DFT results

Task: estimate the LDA result for a (100) film of Co3 O6 Pd2 Pt1 (around 13 Å in thickness, indices relative to the ordered structure's axes, outermost O exchanged for S).
Answer: work function 5.52 eV

Task: estimate the PBEsol result for a (110) film of HfRu (about 11 Å thick, with Be for the outermost Hf).
Answer: density of states within about 0.2 eV of the Fermi level 0.501 states/eV per atom

Q: What does r2SCAN0 give for Ge4Si [C2/m]?
A: The theoretical widest gap near the Fermi level is 1.596 eV and the theoretical gap between filled and empty levels is 1.596 eV.
In the lab, Ge0.8Si0.2 (diamond, random alloy, Fd-3m) shows a band gap of 0.85 eV (300 K).

Task: estimate the PBE result for a sheet of platinum disulfide [P-3m1] (1 monolayer).
Answer: electron affinity 4.31 eV